Calculations on ErKS2 in P63/mmc with DFT (PBEsol) yield a net magnetic moment of 0.75 μB per atom. Calculations on tungsten mononitride in I41md with HSE06 hybrid DFT yield a calculated band gap of 0.00 eV. Calculations on Al2WTi2 in C2/m ((001) in-plane biaxial strain of +1.2%) with HSEsol yield a density of states within about 0.2 eV of the Fermi level of 0.459 states/eV per atom, an energy relative to the unstrained cell of 3.995 meV/atom and a mean in-plane stress, positive in tension of 3.246 GPa. Calculations on CdPbF4 in P4/mmm (under an applied pressure of 10 GPa) with PET-OMat-S+D3(BJ) (machine-learned potential) yield a volume of 14.0 Å³ per atom. With r2SCAN meta-GGA, we obtain for NbTaC2 in P-3m1 (under an applied pressure of 8 GPa) a volume of 12.7 Å³ per atom. With HSE06 hybrid DFT, we obtain for Pb2HfSe4 in I4/mmm a calculated band gap of 0.87 eV. Calculations on Ga2NdSb in P4/mmm with r²SCAN+SOC yield a net magnetic moment of 0.79 μB per atom. Calculations on IrBaK2O5 in Immm (under an applied pressure of 2 GPa) with CHGNet 0.3.0 (machine-learned potential) yield a volume of 16.2 Å³ per atom. Calculations on rock-salt VN in Fm-3m (at 8 GPa) with r2SCAN meta-GGA yield a volume of 8.5 Å³ per atom. Experiment gives VN (Fm-3m) at ambient pressure a volume of 8.82 Å³/atom (293 K, diffraction). With r2SCAN meta-GGA, we obtain for NbTaNa2O6 in Imm2 a volume of 12.4 Å³ per atom. Calculations on HfO2 in Pca21 (-2.25% uniaxial strain along [001], other dimensions held) with r2SCAN meta-GGA yield a hole mass (harmonic mean over directions) of 2.007 m_e and a uniaxial stress, positive in tension of -9.152 GPa. Calculations on In3Sb2Te in P63/mmc with PET-MAD-S 1.6 (machine-learned potential) yield a lowest optical phonon at the zone centre (negative if imaginary) of 15.38 cm⁻¹. With PET-OMat-S (machine-learned potential), we obtain for Sr2Cu6Sn in C2/m a volume of 19.1 Å³ per atom. Calculations on CuCo2Mo in I4/mmm with MACE-MPA-0 (machine-learned potential) (remark: without LO-TO splitting) yield a highest zone-center phonon frequency of 240 cm⁻¹. With r2SCAN meta-GGA, we obtain for TaCrPt6 in P-6m2 (remark: doubtful: two programs disagree under PBEsol) a density of states within about 0.2 eV of the Fermi level of 0.825 states/eV per atom. With DFT (PBEsol), we obtain for Hg2Ag4SiGeSe4Te4 in C2 a volume of 28.2 Å³ per atom. Calculations on FeMn2Ba3O9 in P3m1 ((0001) in-plane biaxial strain of -0.75%) with DFT (PBEsol) yield a volume of 11.6 Å³ per atom. Calculations on Ta2NbRe4 in C2/m with MACE-MPA-0 (machine-learned potential) yield a formation energy of -0.16 eV per atom. Calculations on O1-NiO2 in P-3m1 with HISS yield a calculated smallest direct gap of 3.271 eV. Calculations on cadmium germanium nitride in I-42d with SCAN0 yield a calculated band gap of 3.06 eV. Calculations on diarsenic trisulfide in P-1 ((001) in-plane biaxial strain of +2%) with HSE06+D3 yield a longest distance from As to its first shell of neighbours of 2.270 Å and a strain normal to the (001) plane of -0.638 %. Calculations on tetragonal lead(II) tungstate (uniaxial strain ∥ [001]: +1%) with r2SCAN meta-GGA yield a mean electron effective mass of 1.02 electron masses. With SevenNet-0 (machine-learned potential), we obtain for Ca8Te3SeF8 in C2/m a formation energy of -2.99 eV per atom. Calculations on ZrBa2O2Se2 in I4/mmm with mBJ (remark: doubtful) yield a mean electron effective mass of 0.83 electron masses.